First-principles data

formula & symmetry & case & theory & remark & result & experiment \\
\hline
FeTeCl7 & P1 & - & r²SCAN+D3(BJ) & - & a-axis lattice constant 6.442 Å; length of lattice vector b 8.279 Å; cell length c 9.807 Å; mass density 2.836 g/cm³; mean nearest-neighbor separation 2.246 Å; distance from chlorine to the closest atom in its first coordination shell 2.138 Å & a = 6.539, b = 8.388, c = 9.966 Å (X-ray diffraction, on the paper's own axes) \\
SrCF & C2/m & -4.5% biaxial strain in the (001) plane, other dimensions held & evGW0@r²SCAN & - & calculated lowest direct bandgap 6.651 eV & - \\
MnCoAl$_{2}$ & P4/mmm & - & HLE17 & - & magnetic moment 0.9 Bohr magnetons per atom & - \\
Au2GeO3 & Cc & - & SevenNet-l3i5 (machine-learned potential) & - & atomic volume 16 A^3/atom & - \\
MnGeSe$_{4}$ & C2/m & antiferromagnetic order between adjacent (001) planes & rVV10 & - & mass density 5.546 g/cm³; mean nearest-neighbor separation 2.518 Å & - \\
CoPt$_{2}$Cu$_{2}$Al & Fmm2 & at a pressure of 6 GPa & DFT-PBEsol & - & distance from Pt to its farthest first-shell neighbor 2.891 Å; volume change -3.044 % & - \\
Ag$_{5}$Zn$_{3}$ & Amm2 & - & DFT-PBEsol & - & electronic density of states near the Fermi level (within about 0.2 eV) 0.270 states/eV per atom & - \\
Ba2AlTaO6 & Fm-3m & - & DFT-PBEsol & without LO-TO splitting & highest optical phonon frequency at Γ 782 1/cm & - \\